compound; space group; case; experiment; theory; result
zinc-blende BP; F-43m; -; volume = 11.77 Å³/atom (diffraction); PBE+SOC; volume 11.7 Å³ per atom
FeCo2Ga; Cmmm; -; FeCo2Ga (Fm-3m): saturation moment per atom = 1.292 μB; PBEsol; net magnetic moment 1.26 μB per atom
potassium chromium trifluoride; Pm-3m; -; KCrF3 (C2/m): ordered moment = 3.34 μB (for Cr, at 10 K, by neutron diffraction, on a polycrystal); r2SCAN; largest spin moment on one atom 3.811 μB
GeSe; -; sheet, +2.25% uniaxial strain along a shortest lattice vector; -; PBE; electron affinity 3.52 eV